1. scheelite-type ScVO4 (space group I41/a), -0.75% biaxial strain in the (001) plane: DD-r2SCANH calculated bandgap energy 4.41 eV [observed: unstrained ScVO4 (I41/amd): optical gap = 3.49 eV (77 K, lowest band of the luminescence excitation spectrum)]